Computed values

vdW-DF2 run on CoAu2Ni3Si6 [P4mm] finished: volume = 14.9 Å³ per atom
PBEsol run on wurtzite InAs, (10-10) plane strained biaxially by -0.8% finished: volume = 27.8 Å³ per atom [expt.: unstrained InAs (F-43m): volume 27.79 Å³/atom (diffraction)]
SevenNet-0 (machine-learned potential) run on HfW2 [P63/mmc] finished: volume = 18.5 Å³ per atom [expt.: HfW2 (Fd-3m): volume 18.08 Å³/atom (diffraction)]
PBEsol run on PuAl intermetallic [No. 123] finished: volume = 19.9 Å³ per atom
HSE12s run on CuAuSn intermetallic [No. 139] finished: volume = 18.3 Å³ per atom
AM05 run on calcium platinum aluminum silicide CaPt2AlSi [No. 129] finished: volume = 17.6 Å³ per atom
r2SCAN run on B2Al4N3As3 [P3m1] finished: volume = 13.9 Å³ per atom
CHGNet 0.3.0 (machine-learned potential) run on CoIn2GeO6 [No. 146] finished: volume = 11.5 Å³ per atom
r2SCAN run on WMoSi3C5 [No. 160] finished: volume = 11.4 Å³ per atom
optB88-vdW run on GaBAs2 [No. 115] finished: volume = 18.9 Å³ per atom
rVV10 run on TiFe4Ir intermetallic [No. 216], +1.2% [001] uniaxial strain finished: volume = 12.7 Å³ per atom
LDA run on SnSi4C [No. 44] finished: volume = 17.7 Å³ per atom
AM05 run on Ge2SnS3 [Pmmn] finished: volume = 21.5 Å³ per atom
LDA run on L12 Cu3Ag finished: volume = 12.2 Å³ per atom
MS1 run on barium molybdenum selenide BaMoSe3 [No. 194], under 4 GPa pressure finished: volume = 24.5 Å³ per atom
MACE-MPA-0 (machine-learned potential) run on Nb3Mo2WC2N4 [No. 8] finished: volume = 10.7 Å³ per atom
PET-MAD-S 1.6 (machine-learned potential) run on barium strontium palladium oxide BaSr2PdO5 [No. 71] finished: volume = 15.3 Å³ per atom
PET-MAD-S 1.6 (machine-learned potential) run on gamma-PbGe4O9 finished: volume = 12.8 Å³ per atom [expt.: volume 12.59 Å³/atom (diffraction)]
PET-OMAD-S (machine-learned potential) run on NaAgBaFeV2O8 [No. 156], (0001) plane strained biaxially by +1% finished: volume = 12.8 Å³ per atom
PBEsol run on zirconium cobalt antimonide Zr2CoSb [No. 11] finished: volume = 19.2 Å³ per atom
PBEsol run on Y2CoPd3 intermetallic [No. 166] finished: volume = 17.3 Å³ per atom
r2SCAN run on MnFeCo20Cu2 [Amm2] (remark: doubtful) finished: volume = 11.0 Å³ per atom
r2SCAN run on magnesium copper silicide Mg2Cu3Si [No. 166] finished: volume = 14.0 Å³ per atom
PET-OMAD-S (machine-learned potential) run on Ta4GaB [P4/mcc] finished: volume = 14.9 Å³ per atom
HSE06 run on Fe6ZnGe [P4/mmm] (remark: doubtful: it relaxed to a cell whose proportions differ from the given one's by over 8%) finished: volume = 12.9 Å³ per atom
r2SCAN run on strontium calcium oxide SrCaO2 [No. 166], (0001) plane strained biaxially by -1% finished: volume = 15.3 Å³ per atom
OFR2 run on HfAu4Zn intermetallic [No. 216] finished: volume = 18.2 Å³ per atom
r2SCAN run on FeMgIn3 intermetallic [No. 221] (remark: not the ground state; doubtful) finished: volume = 24.1 Å³ per atom
rev-vdW-DF2 run on nickel silver bromide NiAgBr6 [No. 12] finished: volume = 27.3 Å³ per atom
r²SCAN+D4 run on CClN [No. 160] finished: volume = 19.3 Å³ per atom [expt.: CClN (Pmmn): volume 21.63 Å³/atom (diffraction)]
rVV10 run on CS14 [No. 166], under 4.5 GPa pressure finished: volume = 21.1 Å³ per atom [expt.: CS14 (R-3m) at ambient pressure: volume 25.30 Å³/atom (diffraction)]
MACE-MPA-0 (machine-learned potential) run on MnPt9Au2 intermetallic [No. 123], (100) plane strained biaxially by +0.75% finished: volume = 15.9 Å³ per atom